Computed values

Formula, Space group, System, Method, Remark, Result, expt.
MgSb2O6, P42/mnm, "(100) surface, 4.7 Å film", r2SCAN+D4, -, calculated band gap 2.32 eV, "bulk MgSb2O6 (P42/mnm): optical gap 4.3 eV (powder, optical)"
epsilon-indium monoselenide, "P-6m2, hexagonal", "two-dimensional structure, 3-layer stack", rSCAN, -, IP 5.80 eV, -
rock salt tin selenide, "Fm-3m, cubic", "Ge incorporated on the Sn sublattice, 1 out of 16", DFT-PBEsol, -, lattice constant a 5.934 angstrom; average of the 6 shortest interatomic distances from the doping site 2.900 angstrom; relative variation of the volume per atom -0.651 %, -
zircon terbium vanadate, -, -, SCAN, -, maximum spin magnetic moment on a single atom 5.878 μB, -
cuprite-type silver oxide, -, "N incorporated on the O sublattice, 1 out of 8", PW91, doubtful: it includes the strain energy of another functional's geometry, substitutional energy 2.94 eV, -
Ca2NI, "R-3m, rhombohedral", -, MACE-MPA-0 (machine-learned potential), -, E_form -1.27 eV atom⁻¹, -
CaInAl2As, P3m1, -, DFT-PBE, -, lattice constant a 4.379 angstrom; c-axis lattice parameter 7.397 angstrom; D_calc 3.837 g/cc; mean nearest-neighbour distance 2.774 angstrom; minimum distance between any two atoms 2.685 angstrom, -
ordered In0.25Ga0.75Se0.75S0.25, "P3m1, trigonal", "neutral In antisite on the Se site (site 3 of 3), supercell of 32 atoms", PBE+D3(BJ), "doubtful: the moment doesn't fit the electron count, so bands are partly filled on this k-mesh", total spin moment per cell 0.556 μB; maximum spin magnetic moment on a single atom 0.076 μB, -
ordered Sn0.0625Si0.4375Ge0.5, "I-4m2, tetragonal", "neutral Ge antisite on the Si site (site 1 of 2), supercell of 32 atoms", DFT-r2SCAN, -, average nearest-neighbor outward relaxation at the defect site 0.038 angstrom; maximum displacement of a host atom from its unrelaxed position 0.040 angstrom, -
barium monosilicide (BaSi), "Cmcm, orthorhombic", "(001) surface plane, 8.3 Å thick film", SCAN, doubtful: it includes the strain energy of another functional's geometry, surface energy γ 0.60 J/m², -
Ruddlesden-Popper MnSr2O4, -, "neutral missing O atom (next to 1 Mn), supercell of 28 atoms", DFT-r2SCAN, -, maximum displacement of a host atom from its unrelaxed position 0.193 angstrom, -
scandium nitride (ScN), -, "slab cut parallel to the (001) plane, film thickness ~11 Å", DFT-PBE, -, IP 3.55 eV, -
Cd2ZnSTe2, P3m1, -, DFT-PBE, doubtful: it includes the strain energy of another functional's geometry, E_form -0.48 eV atom⁻¹, -
ordered SnSi1.5Ge1.5C, "R3m, rhombohedral", "(11-20) surface plane, 3.7 Å thick film", DFT-r2SCAN, -, conduction band minimum below the vacuum level 4.52 eV, -
m-zirconia, -, "(010) surface plane, 7.9 Å thick film", rigid-ion Morse (force field), -, surface energy γ 3.82 J/m², "ZrO2 (monoclinic, P21/c): mean surface energy 3.4 J/m² (surface enthalpy, anhydrous surface, averaged over facets, calorimetry on nanoparticles)"
SnZnTe3, "R3m, rhombohedral", "(11-20) surface plane, 8.4 Å thick film", MACE-MPA-0 (machine-learned potential), -, surface energy γ 0.01 J/m², -